First-principles data

HSE06 gives NaLiCu2Br4 (space group I222) a calculated band gap of 3.64 eV.

optB86b-vdW predicts that β-PbO (space group Pbcm) (+1% biaxial strain in the (100) plane) has a volume of 19.6 Å³/atom. As measured, unstrained PbO (Pbcm) has a volume of 19.22 Å³/atom (diffraction).

SOGGA gives Ba2CN2BrI (space group Cm) (external pressure of 6 GPa) a calculated smallest direct gap of 3.775 eV.

HSE06 gives CaTiPt2Al (space group I-4m2) a density of states within about 0.2 eV of the Fermi level of 0.634 states/eV per atom.

PBEsol gives Ti2MoC (space group C2/m) a density of states within about 0.2 eV of the Fermi level of 0.721 states/eV per atom, a mean Fermi velocity of 3.246 10⁵ m/s, a shear modulus (Hill average) of 38.43 GPa, a Young's modulus (Hill average) of 108.3 GPa, a Drude plasma energy (mean over directions) of 4.741 eV and a resistivity times mean free path, ρλ (mean over directions) of 9.554 10⁻¹⁶ Ω m².

MGGAC predicts that NiMoF6 (space group R-3) has a largest spin moment on one atom of 1.786 μB.

HSE06 gives MgAl2Se4 (space group I-42m) a calculated band gap of 3.09 eV.

r2SCAN gives Sn3Si2 (space group Imm2) (+1% uniaxial strain along [010], other dimensions held) a density of states within about 0.2 eV of the Fermi level of 0.037 states/eV per atom, an energy relative to the unstrained cell of 1.005 meV/atom and a uniaxial stress, positive in tension of 1.115 GPa.

r2SCAN predicts that La2AgCuSi2 (space group P-6m2) (remark: doubtful: two programs disagree under PBEsol) has a Drude plasma energy (along c) of 0.825 eV and a resistivity times mean free path, ρλ (along c) of 185.9 10⁻¹⁶ Ω m².

PBEsol predicts that Ga3B2P5 (space group R3m) has a transverse speed of sound in a polycrystal of 4.231 km/s and an elastic Debye temperature of 547.6 K.

LDA predicts that Ca4ZnSe5 (space group R-3m) (remark: doubtful: it includes the strain energy of another functional's geometry) has an energy of formation of -1.72 eV/atom.

r2SCAN+SOC predicts that TaTi3C2Si2 (space group Pmm2) has an energy of formation of -0.34 eV/atom.

MACE-MPA-0 (machine-learned potential) gives Ti5Ru (space group Cmmm) (remark: without LO-TO splitting) a top optical phonon of 224 cm-1.

LDA predicts that LaYTl2S4 (space group P2/m) (+0.8% (001) biaxial strain) has a volume of 26.1 Å³/atom.

HISS predicts that Pb3CdSeTe3 (space group Amm2) has a calculated band gap of 1.18 eV.

HSE06 gives Y2PdAg (space group P4/mmm) (-1% biaxial strain in the (110) plane) a calculated band gap of 0.00 eV.

optPBE-vdW gives Al2Te2BrI (space group Cm) (remark: without LO-TO splitting) a top optical phonon of 416 cm-1.

PBEsol predicts that ScGaAl2N4 (space group P-42m) has an elastic constant C13 of 151.5 GPa, an elastic constant C33 of 243.5 GPa, an elastic constant C44 of 109.5 GPa, a Poisson's ratio (Hill average) of 0.313, a longitudinal speed of sound in a polycrystal of 8.393 km/s and a transverse speed of sound in a polycrystal of 4.377 km/s.

HSEsol gives YPd2Sn (space group Fm-3m) (at 5 GPa) a density of states within about 0.2 eV of the Fermi level of 0.393 states/eV per atom and a mean Fermi velocity of 6.267 10⁵ m/s.

PBEsol predicts that CuScSn (space group P63mc) has a density of states within about 0.2 eV of the Fermi level of 0.201 states/eV per atom.

WC predicts that Cu2PtNiAl2 (space group P4mm) has a density of states within about 0.2 eV of the Fermi level of 0.413 states/eV per atom.

r2SCAN gives monoclinic zirconium(IV) molybdate (space group C2/c) (+2% [100] uniaxial strain) a lattice constant a of 11.71 Å, a lattice constant b of 7.806 Å, a lattice constant c of 7.487 Å, a density of 4.749 g/cm³, a mean distance to the nearest neighbour of 1.828 Å and a shortest distance from Mo to its first shell of neighbours of 1.683 Å. Measurements on ZrMo2O8 (C2/c) find a = 11.433, b = 7.935, c = 7.46 Å (single crystal, single-crystal diffraction, on the paper's own axes). Measurements on unstrained ZrMo2O8 (monoclinic, C2/c) find a density of 4.771 g/cm³ (powder, X-ray density, X-ray diffraction).

HSE06 gives SiSn (space group P-6m2) (external pressure of 3 GPa) a calculated smallest direct gap of 0.800 eV.

TASK predicts that AuAlSe2 (space group P-4m2) has a mean electron mass of 0.18 m_e.

r2SCAN+D3(BJ)-ATM predicts that CsRbSn2Br6 (space group R32) has a mean electron mass of 0.23 m_e.

PET-MAD-S 1.6 (machine-learned potential) predicts that BeZn4S5 (space group I-4m2) has an energy of formation of -1.06 eV/atom.

HSE06+D3 predicts that CdAt2 (space group R-3m) (external pressure of 1 GPa) (remark: without LO-TO splitting) has a top optical phonon of 125 cm-1.

optPBE-vdW predicts that PH2F3 (space group Cmcm) has a lowest optical phonon at the zone centre (negative if imaginary) of -37.36 cm⁻¹.

PBEsol gives In4BP3Sb2 (space group Cm) a bulk modulus of 63 GPa.

PET-OMAD-S (machine-learned potential) gives Hf2ZnGa5 (space group Cmmm) a volume of 16.5 Å³/atom.

PET-OMat-S+D3(BJ) (machine-learned potential) predicts that BeMgSn2As4 (space group I-4) has a bulk modulus of 58 GPa.

r2SCAN gives D022 VPt3 (+0.75% [110] uniaxial strain) a density of states within about 0.2 eV of the Fermi level of 0.766 states/eV per atom, a mean Fermi velocity of 3.934 10⁵ m/s, a spin polarisation near the Fermi level of 43.92 %, a largest spin moment on one atom of 1.346 μB, an energy relative to the unstrained cell of 0.947 meV/atom and a uniaxial stress, positive in tension of 2.613 GPa. Experimentally, unstrained VPt3 (phase not stated) has an ordered moment of 1 μB (for V, 1.7 K, atomically ordered).